Computed values

SevenNet-0 (machine-learned potential) run on monoclinic Al2CuSe3I [Cm, #8], P = 2 GPa finished: volume per atom = 24.7 A^3/atom
GGA-PBEsol run on tetragonal Ta2LuGe2 [I4/mmm, #139] finished: heat of formation = -0.50 eV atom⁻¹
HSE06 run on tetragonal CaSr2SbBr2Cl [P4/mmm, #123] finished: volume per atom = 35.6 A^3/atom
r²SCAN run on Ac4SeS3Br4 [I-42m] finished: volume per atom = 32.7 A^3/atom
PET-MAD-S 1.6 (machine-learned potential) run on T2-MgAl2C2 [P-3m1] finished: volume per atom = 11.4 A^3/atom [lab value: volume 11.49 Å³/atom (298 K, diffraction)]
rVV10 run on triclinic TeOF2 [P1, #1] finished: volume per atom = 15.8 A^3/atom [lab value: TeOF2 (P21): volume 15.07 Å³/atom (diffraction)]
RPA@r2SCAN run on hexagonal Al3Li2Sr [P6/mmm, #191] finished: heat of formation = -0.24 eV atom⁻¹
MN15-L run on chalcopyrite CuGaSe2 [I-42d], +1% biaxial strain in the (100) plane finished: theoretical bandgap energy = 0.91 eV [lab value: unstrained CuGaSe2 (chalcopyrite, I-42d): band gap 1.65 eV (298 K)]
r2SCAN+rVV10 run on InBiO4 [Cmcm] finished: heat of formation = -1.13 eV atom⁻¹
r²SCAN run on Ti3Cu4Ge2 [P-62m] (remark: doubtful) finished: electrical resistivity at 300 K = 94.1 micro-ohm cm
r²SCAN run on NiPt2Cu [Pmmm] finished: electronic density of states near the Fermi level (within about 0.2 eV) = 0.756 states/eV per atom, ⟨vF⟩ = 3.864 10⁵ m/s, spin polarisation near the Fermi level = -54.59 %, largest single-site spin moment (m_max) = 1.067 μ_B
r²SCAN run on tetragonal GaAgPd2 [P4/mmm, #123] finished: ρph(300 K) in the ab plane = 5.941 micro-ohm cm, e-ph resistivity at 300 K (I ∥ c) = 3.987 micro-ohm cm, electron-phonon coupling constant λ = 0.196, electron mean free path (EMFP) at 300 K = 24.37 nm
LDA run on hexagonal Rh5Mg [P-62m, #189], (0001) plane strained biaxially by -1% finished: electronic density of states near the Fermi level (within about 0.2 eV) = 1.247 states/eV per atom
HSE06 run on hexagonal Ca3As2P [P-62m, #189], -0.75% [0001] uniaxial strain finished: theoretical bandgap energy = 0.53 eV
revM11 run on orthorhombic SiGe [Pmma, #51], (010) plane strained biaxially by +3% finished: theoretical bandgap energy = 4.18 eV [lab value: Si0.5Ge0.5 (alloy, amorphous): optical gap 1.43 eV (film, hydrogenated a-Si,Ge:H, about 50 at.% Ge, magnetron sputtered, Tauc plot)]
r²SCAN run on LaPdPt4 [Cmmm], on the lattice of LaPdNi4 finished: lowest zone-center optical phonon frequency (negative if imaginary) = -85.87 cm-1
r²SCAN run on triclinic KSeO4 [P-1, #2] finished: volume per atom = 17.1 A^3/atom
r2SCAN+rVV10 run on monoclinic MnAu2 [C2/m, #12] finished: electronic density of states near the Fermi level (within about 0.4 eV) = 0.307 states/eV per atom, spin polarisation near the Fermi level = -8.93 %, largest single-site spin moment (m_max) = 4.173 μ_B [lab value: MnAu2 (tetragonal, I4/mmm): ordered moment 3.04 μB (for Mn, 290 K)]
r2SCAN+D3(BJ) run on monoclinic LiTeO3F [C2/m, #12] finished: volume per atom = 14.1 A^3/atom
SCAN+rVV10 run on CaSrSeTe [R3m] finished: heat of formation = -2.09 eV atom⁻¹
SevenNet-l3i5 (machine-learned potential) run on WRuIr2 [Ama2] finished: G_VRH = 106.9 GPa, Hill-averaged Young's modulus = 291.0 GPa, Poisson's ratio (Voigt–Reuss–Hill average) = 0.361, polycrystalline longitudinal sound velocity = 5.099 km/s, shear sound speed (polycrystalline) = 2.379 km/s, Debye temperature from elastic constants = 325.5 K
Vashishta (force field) run on 3C-SiC [F-43m], +1.5% shear strain between [110] and [001] finished: strain-induced change in total energy = 0.995 meV/atom, shear stress = 2.052 GPa
WC run on BaMg2AgSi [I4mm] finished: theoretical bandgap energy = 0.00 eV
r2SCAN+D3(BJ) run on monoclinic CdCaF2Cl2 [P2/m, #10] finished: calculated density = 3.695 g cm⁻³, average nearest-neighbor distance ⟨dNN⟩ = 2.390 Å, lattice parameter a = 6.799 Å, cell parameter along the b axis = 3.882 Å, c = 9.195 Å, conventional unit cell angle β = 104.5 °